Simulation summary

GGA-PBEsol gives monoclinic zinc chromate(VI) (P2/c, #13) a ΔHf of -1.6 eV per atom.

r2SCAN meta-GGA predicts that RaSrSe2 (R-3m) has a ΔHf of -2.3 eV per atom.

HSEsol predicts that monoclinic Ti₂H (C2/m, #12) has an atomic volume of 11 Å³ per atom.

GGA-PBEsol predicts that trigonal AgScMnCl₆ (P312, #149) has an electron effective mass m* of 1.44 m_0.

mTASK gives In2Al2Sb3As (P-4m2) an electron effective mass m* of 0.10 m_0.

GLLB-SC predicts that monoclinic BaSiS₃ (C2/m, #12) has an orientationally averaged effective hole mass (harmonic average) of 1.699 m_0.

GGA-PBEsol predicts that MgZnCd2S3Se (Cm) has a longitudinal wave velocity of the polycrystalline aggregate of 4.497 km s⁻¹, a polycrystalline transverse sound velocity of 2.142 km s⁻¹ and a θD from the mean sound velocity of 250.3 K.

In the lab, CaZnOS (P63mc) shows an optical gap of 4.5 eV (the peak of the host exciton's band, not its onset, at 10 K, by luminescence excitation spectroscopy, on a powder). SCAN0 gives CaZnOS (P63mc) (-0.75% uniaxial strain along [11-20]) a calculated Eg (direct) of 5.050 eV.